{"formula": "CaIrO3-type MgSiO3", "xc": "hybrid DFT (HSE06)", "atomic volume [A^3/atom]": 8.1, "experimental value": "MgSiO3 (Pbca): volume 10.42 Å³/atom (diffraction)"}
{"formula": "HgZn4S3Se2", "sg": "Imm2", "xc": "PET-MAD-S 1.6+D3(BJ) (machine-learned potential)", "atomic volume [A^3/atom]": 21.7}
{"formula": "Ir2Si", "sg": "Pnma, #62", "xc": "DFT (r2SCAN)", "atomic volume [A^3/atom]": 13.4}
{"formula": "infinite-layer BaCuO2", "xc": "HSE12s", "atomic volume [A^3/atom]": 14.9}